First-principles data

- Ni2W2S3Se5 (P3m1), on the lattice of Sn2W2S3Se5: PBEsol+DMFT largest lasting moment of a d shell in the paramagnet 0.056 μB, largest instantaneous moment of a d shell 1.106 μB, mass enhancement of the quasiparticles 1.032
- Mg2SnS4 (P-3m1): r2SCAN density 3.217 g/cm³, mean distance to the nearest neighbour 2.435 Å, lattice constant a 7.501 Å, lattice constant c 6.261 Å, mean distance from the Sn site to its 4 nearest neighbours 2.397 Å [experiment: Mg2SnS4 (orthorhombic, Pnma): density = 3.237 g/cm³ (single crystal, calculated from X-ray cell)]
- La2AlSi2 (Immm): r2SCAN+SOC formation energy -0.69 eV/atom
- MgHfZnCd (Amm2, orthorhombic): PBEsol density of states within about 0.4 eV of the Fermi level 0.398 states/eV per atom, energy relative to the Pmmm order -14.81 meV/atom
- Y2GaAlN4 (C2/m), -0.5% uniaxial strain along [010]: PET-OMAD-S (machine-learned potential) energy relative to the unstrained cell 0.130 meV/atom, uniaxial stress, positive in tension -0.711 GPa
- LaTaO4 (Pbca, orthorhombic), (001) in-plane biaxial strain of -2.4%: HSE06 volume 13.5 Å³/atom [experiment: unstrained LaTaO4 (Pbca): volume = 13.66 Å³/atom (diffraction)]
- Pb7SnTe8 (Fm-3m, cubic): r2SCAN Poisson's ratio (Hill average) 0.239, longitudinal speed of sound in a polycrystal 3.170 km/s, transverse speed of sound in a polycrystal 1.855 km/s, elastic Debye temperature 188.0 K
- Ta8AlP3 (P422): GAM density of states within about 0.4 eV of the Fermi level 0.564 states/eV per atom